Calculated properties

DFT (PBE) gives V3MnFeGe3 (P-31m) an a-axis length of 7.129 Å and a unit-cell parameter c of 4.887 Å.
DFT (PBEsol) predicts that Al1 Ga1 O6 Ti2 (R3, No. 146) has an a-axis length of 5.024 Å, a unit-cell parameter c of 13.51 Å, a mass density of 4.865 g/cm3, an average nearest-neighbor distance of 1.920 Å, a shortest O–neighbor distance in the first coordination shell of 1.875 Å and a longest O–neighbour distance in the first coordination sphere of 2.148 Å.
In experiments on GaPO4 (C2221), a = 6.988, b = 6.962, c = 6.877 Å (powder, diffraction, on the paper's own axes) and the density is 3.26 g/cm³ (orthorhombic (pseudotetragonal), metastable modification, X-ray density). DFT (PBEsol) gives GaPO4 (C2221) an a-axis length of 7.004 Å, a b lattice parameter of 7.029 Å, a unit-cell parameter c of 6.954 Å, a mass density of 3.195 g/cm3, an average nearest-neighbor distance of 1.589 Å and a shortest P–neighbor distance in the first coordination shell of 1.542 Å.
DFT (PBEsol) predicts that Ba2TiTaO6 (P4/mmm) (+1% biaxial strain in the (001) plane) has an a-axis length of 4.073 Å, a unit-cell parameter c of 8.024 Å, a mass density of 7.477 g/cm3, an average nearest-neighbor distance of 2.172 Å, a shortest Ta–neighbor distance in the first coordination shell of 1.993 Å and a longest Ta–neighbour distance in the first coordination sphere of 2.037 Å.
DFT-LDA gives Ag5NiSn2 (Pmm2) (at 12 GPa) an a-axis length of 4.493 Å, a b lattice parameter of 5.535 Å, a unit-cell parameter c of 4.948 Å, a mass density of 11.28 g/cm3, an average nearest-neighbor distance of 2.707 Å and a shortest Sn–neighbor distance in the first coordination shell of 2.651 Å.
DFT (PBE) predicts that Y2ScAsN4 (Pmm2) (at 4 GPa) has an a-axis length of 3.897 Å, a b lattice parameter of 4.723 Å, a unit-cell parameter c of 6.588 Å, a mass density of 4.844 g/cm3, an average nearest-neighbor distance of 2.186 Å and a shortest N–neighbor distance in the first coordination shell of 2.146 Å.
DFT (PBEsol) gives Ag1 W1 (Cmmm, No. 65) (under 2.5 GPa pressure) (remark: doubtful) an a-axis length of 3.045 Å and a longest W–neighbour distance in the first coordination sphere of 3.239 Å.
Measurements on LaIrGe3 (I4mm) at ambient pressure find a = 4.434 Å (single crystal, 300 K, single-crystal X-ray diffraction). DFT (PBE) gives LaIrGe3 (I4mm) (at 4 GPa) an a-axis length of 4.421 Å, a unit-cell parameter c of 10.05 Å, a mass density of 9.282 g/cm3, an average nearest-neighbor distance of 2.587 Å, a shortest Ir–neighbor distance in the first coordination shell of 2.399 Å and a longest Ir–neighbour distance in the first coordination sphere of 2.454 Å.
DFT (PBE) predicts that SrCaRu2O6 (I-42m) (-1.2% biaxial strain in the (001) plane) has an a-axis length of 5.423 Å, a unit-cell parameter c of 8.069 Å, a mass density of 5.959 g/cm3, an average nearest-neighbor distance of 2.086 Å, a shortest Sr–neighbor distance in the first coordination shell of 2.552 Å and a longest Sr–neighbour distance in the first coordination sphere of 2.712 Å.
Experiment gives CsMn2P2 (I4/mmm) a = 4.095, c = 14.204 Å (298 K, X-ray powder diffraction). DFT (PBEsol) gives CsMn2P2 (I4/mmm) (spins ferromagnetic) an a-axis length of 3.753 Å, a unit-cell parameter c of 14.47 Å, a mass density of 4.964 g/cm3 and an average nearest-neighbor distance of 2.510 Å.
PBE+U gives Co1 Mn1 Na14 O9 (P3, No. 143) an a-axis length of 6.697 Å and a unit-cell parameter c of 9.409 Å.
Experimentally, W0.50Ta0.50Se2 (alloy, CdCl2 type, R-3m) has a density of 8.999 g/cm³ (powder, X-ray density). PBE+D3(BJ) predicts that Se4 Ta1 W1 (P-6m2, No. 187) has an a-axis length of 3.363 Å, a unit-cell parameter c of 12.55 Å, a mass density of 9.197 g/cm3, an average nearest-neighbor distance of 2.565 Å, a shortest Ta–neighbor distance in the first coordination shell of 2.582 Å and a longest Ta–neighbour distance in the first coordination sphere of 2.582 Å.
DFT (PBEsol) gives Zr3HfO8 (Pmm2) (-0.75% uniaxial strain along [100]) an a-axis length of 3.552 Å, a b lattice parameter of 7.187 Å, a unit-cell parameter c of 5.168 Å, a mass density of 7.302 g/cm3, an average nearest-neighbor distance of 2.067 Å and a shortest Hf–neighbor distance in the first coordination shell of 2.056 Å.
DFT (PBEsol) predicts that SnSiO4 (P21) (-1.5% uniaxial strain along [001]) has an a-axis length of 5.271 Å, a b lattice parameter of 8.886 Å, a unit-cell parameter c of 5.214 Å, a mass density of 3.260 g/cm3, an average nearest-neighbor distance of 1.677 Å and a shortest O–neighbor distance in the first coordination shell of 1.615 Å.
DFT (PBE) predicts that Ge1 N4 Si2 (P2<sub>1</sub>/m, No. 11) has an a-axis length of 7.813 Å, a b lattice parameter of 2.994 Å, a unit-cell parameter c of 7.850 Å, a mass density of 3.846 g/cm3, an average nearest-neighbor distance of 1.763 Å and a cell angle beta (conventional cell) of 119.7 degrees.
PBE+U gives Fe4 Li3 Na1 O8 (P-1, No. 2) an a-axis length of 5.200 Å, a b lattice parameter of 5.320 Å and a unit-cell parameter c of 6.025 Å.